- SrRuPb2O6 (space group P2_1/c), (001) facet, thickness t = 4.1 Å: r2SCAN meta-GGA largest on-site spin moment 0.000 Bohr magnetons
- LaCrS3 (space group Pnma), (010) facet, thickness t = 5.7 Å: HSEsol largest on-site spin moment 2.957 Bohr magnetons
- Ca2Fe2O4BrCl (space group Cm): r2SCAN meta-GGA largest on-site spin moment 4.091 Bohr magnetons, formation energy referenced to the C2/m phases of CaFeO2Cl and CaFeO2Br 3.140 meV atom⁻¹
- CaV2O5 (space group P2_1/m): vdW-DF2 largest on-site spin moment 0.899 Bohr magnetons
- rhombohedral LaAlO3, tantalum at the aluminum position (TaAl), 1 of 8 replaced: DFT (PBEsol) (remark: doubtful: differences from other cells or methods may come from unequal k-meshes, smearings or other settings) largest on-site spin moment 0.580 Bohr magnetons
- HNiOF (space group R3m): DFT (PBEsol) largest on-site spin moment 1.600 Bohr magnetons
- BaCoTe2O8 (space group C2/m), (100) facet, thickness t = 8.4 Å: r2SCAN meta-GGA largest on-site spin moment 1.921 Bohr magnetons
- Li3SbNi2O6 (space group C2/m), (010) facet, thickness t = 4.5 Å: HISS largest on-site spin moment 1.694 Bohr magnetons
- Ca2RuAgO6 (space group R3): DFT (PBEsol) largest on-site spin moment 0.703 Bohr magnetons
- InGa2TeSe2 (space group P3m1), neutral missing gallium atom (VGa) (next to 1 In and 3 Se), simulation box of 48 atoms: MS0 largest on-site spin moment 0.078 Bohr magnetons
- CoGeO3 (space group C2/c): r2SCAN+rVV10 largest on-site spin moment 2.644 Bohr magnetons; vs measured: ordered moment 2.86 μB (single crystal, for Co, 3 K, single-crystal neutron diffraction)
- Rb2MnCl6 (space group Fm-3m): vdW-DF-cx largest on-site spin moment 2.859 Bohr magnetons
- Rb3MnH5 (space group I4/mcm), neutral missing hydrogen atom (VH) (1-fold site), simulation box of 36 atoms: HSE06 hybrid DFT (remark: not the ground state) largest on-site spin moment 3.825 Bohr magnetons
- Cu3ZnF8 (space group Cm): HISS (remark: doubtful: the cell isn't fully relaxed) largest on-site spin moment 0.879 Bohr magnetons
- SrNiF4 (space group Cmc21), (010) surface, 21.5 Å film: r2SCAN meta-GGA (remark: not the ground state) largest on-site spin moment 1.758 Bohr magnetons
- CsUTiTe5 (space group Pmma): HSE06 hybrid DFT largest on-site spin moment 2.097 Bohr magnetons
- Rb2VF2Br4 (space group I4/mmm), (101) facet, thickness t = 11.6 Å: DFT (PBEsol) largest on-site spin moment 0.930 Bohr magnetons
- FePt5Zn4 (space group P4/mmm), (110) facet, thickness t = 6.0 Å: HISS largest on-site spin moment 3.614 Bohr magnetons
- K6Fe2O5 (space group Cm): r2SCAN meta-GGA largest on-site spin moment 3.275 Bohr magnetons
- Cs4RuO4 (space group I4/m), (100) facet, thickness t = 8.5 Å: HSE06 hybrid DFT (remark: not the ground state) largest on-site spin moment 1.133 Bohr magnetons
- Cs2LiPO4 (space group Cmc21), neutral H interstitial, 32-atom cell: PBEsol+D3(BJ) (remark: doubtful: the cell's symmetry or starting geometry may have kept it from a lower structure) largest on-site spin moment 0.304 Bohr magnetons
- MnFeAs (space group F-43m): r2SCAN meta-GGA (remark: doubtful) largest on-site spin moment 3.532 Bohr magnetons; vs measured: MnFeAs (Cu2Sb type, P4/nmm): ordered moment 3.6 μB (for Mn, M(II) site, mainly Mn)
- GdPS (space group Pnma): DFT (PBEsol) largest on-site spin moment 6.942 Bohr magnetons
- Li6Ta6O17N (space group P1): AM05 largest on-site spin moment 0.495 Bohr magnetons
- Gd3CuO6 (space group P-1), (110) facet, thickness t = 5.9 Å: r2SCAN meta-GGA largest on-site spin moment 6.903 Bohr magnetons
- Ni8N (space group Fm-3m), (111) facet, thickness t = 12.3 Å: HSE06 hybrid DFT largest on-site spin moment 0.981 Bohr magnetons
- K2MnH6 (space group Fm-3m), (110) facet, thickness t = 8.6 Å: r2SCAN+rVV10 largest on-site spin moment 2.567 Bohr magnetons
- NiBF5 (space group C2/c): AM05+U (remark: not the ground state) largest on-site spin moment 1.857 Bohr magnetons
- KCrS2 (space group P-3m1), (11-20) facet, thickness t = 3.6 Å: r2SCAN meta-GGA largest on-site spin moment 3.059 Bohr magnetons
- Rb3CrH6 (space group Fm-3m), (110) facet, thickness t = 9.3 Å: DFT (PBEsol) largest on-site spin moment 2.251 Bohr magnetons
- ZnMoF6 (space group C2/m): rVV10 largest on-site spin moment 1.246 Bohr magnetons
- wolframite-type NiWO4: HLE17 (remark: not the ground state) largest on-site spin moment 1.624 Bohr magnetons; vs measured: ordered moment 2.25 μB (for Ni, by neutron diffraction, on a single crystal)